Calculated properties

crystal & symmetry & case & method & remark & calculated energy gap [eV] & experiment \\
\hline
Y$_{5}$Ga$_{3}$ & P6$_{3}$/mcm & - & r2SCAN & - & 0.00 & - \\
LiBeAs & P4/nmm & - & r²SCANh & - & 1.82 & - \\
SrSi$_{4}$O$_{9}$ & P321 & - & HSE06 & - & 6.62 & - \\
PrRhGe3 & I4mm & - & r2SCAN & 4f levels left out & 0.00 & - \\
CdSiAsP & I2$_{1}$2$_{1}$2$_{1}$ & - & HSE06 with spin-orbit coupling & - & 1.80 & - \\
Sb2AsS2 & C2/m & - & optB86b-vdW & - & 0.00 & - \\
indium monoxide & I4/mmm & - & HSE06 & - & 1.72 & - \\
Sc$_{7}$Cu$_{2}$Te$_{2}$ & Imm2 & - & HSE06 & - & 0.00 & - \\
InAl$_{2}$N$_{3}$ & P6$_{3}$mc & - & DD-RSH-CAM with spin-orbit coupling & - & 2.93 & - \\
CaNd3O4Se2Br & Amm2 & - & DD-r²SCANH & 4f levels left out & 3.01 & - \\
Cs$_{3}$Mo$_{2}$N$_{5}$ & I4$_{1}$ & - & HSE06 & - & 2.48 & - \\
Bi$_{2}$OTe$_{2}$ & P4/nmm & - & vdW-DF-cx & - & 0.41 & - \\
SbSiTe3 & R-3 & - & HSE06 & - & 1.05 & band gap = 0.6 eV (powder, optical absorption edge) \\
BaMn$_{2}$O$_{4}$ & P2$_{1}$/m & - & r2SCAN & - & 1.47 & - \\
YGaTeO6 & P-31c & - & HSE06 & - & 5.46 & - \\
barium yttrium tantalate & I4/m & - & r²SCAN0 & - & 6.23 & Ba2YTaO6 (Fm-3m): band gap = 4.6 eV (powder, diffuse reflectance) \\
Sr7HfN6 & Pbcn & start: r²SCAN & GW (G₀W₀@r²SCAN) & - & 2.14 & - \\
BaBi$_{2}$O$_{6}$ & P$\bar{3}$1m & - & HSE06 & - & 2.85 & band gap = 2.6 eV (powder, 295 K, diffuse reflectance) \\
Na4PbO4 & Cmcm & - & HSE06 & - & 2.88 & - \\
K4Pd(PO4)2 & P-1 & - & HSE06 & - & 4.05 & - \\
Al$_{4}$SiO$_{7}$ & Pmn2$_{1}$ & - & DD-r²SCANH & - & 5.83 & - \\
CdZn$_{2}$Se$_{3}$ & Cc & - & r2SCAN & - & 1.50 & - \\
CuZnBeInSe4 & I-4 & - & DD-r²SCANH with spin-orbit coupling & - & 1.97 & - \\
K$_{3}$Ag$_{9}$Sb$_{4}$S$_{12}$ & I$\bar{4}$ & - & r2SCAN & - & 1.99 & - \\